First-principles data

r2SCAN predicts that orthorhombic CaGe2Pd (space group Cmcm, No. 63) has a ΔEf of -0.63 eV atom⁻¹.
BEEF-vdW predicts that monoclinic Ga2Hf3Si4Ti (space group Cm, No. 8) has a ΔEf of -0.52 eV atom⁻¹.
PET-OMAD-S+D3(BJ) (machine-learned potential) gives rhombohedral BiI3 a ΔEf of -0.83 eV atom⁻¹. Experiment gives it a formation enthalpy of -150 kJ/mol (298 K).
r²SCAN+SOC gives rhombohedral BGa4P5 (space group R3m, No. 160) (remark: doubtful: it includes the strain energy of another functional's geometry) a ΔEf of -0.36 eV atom⁻¹.
BLYP gives orthorhombic CuInS2 (space group Pnma, No. 62) (remark: doubtful: it includes the strain energy of another functional's geometry) a ΔEf of -0.37 eV atom⁻¹. In the lab, CuInS2 (I-42d) shows a formation enthalpy of -221.7 kJ/mol.
MS-PBEl gives monoclinic GeMo2Si3Ta4Zr2 (space group C2, No. 5) (remark: doubtful: it includes the strain energy of another functional's geometry) a ΔEf of -0.45 eV atom⁻¹.
MACE-MPA-0 (machine-learned potential) predicts that triclinic HKO3Se (space group P-1, No. 2) has a ΔEf of -1.36 eV atom⁻¹. In experiments on HKO3Se (phase not stated), the formation enthalpy is -1.3361 eV/atom (polycrystal, 298.15 K, solution calorimetry).
HSE06 gives γ-O3W (remark: doubtful: it includes the strain energy of another functional's geometry) a ΔEf of -2.12 eV atom⁻¹. As measured, it has a formation enthalpy of -201.4 kcal/mol.
r2SCAN gives Co3PtCu3 (space group R3m) a ΔEf of 0.11 eV atom⁻¹.
rVV10 gives 1T-CS2Ta2 a ΔEf of -0.99 eV atom⁻¹.
SCAN predicts that Li2SrAsH (space group Cmcm) (remark: doubtful: it includes the strain energy of another functional's geometry) has a ΔEf of -0.89 eV atom⁻¹.
BLYP predicts that rhombohedral CNb2Sb (space group R-3m, No. 166) (remark: doubtful: it includes the strain energy of another functional's geometry) has a ΔEf of -0.31 eV atom⁻¹.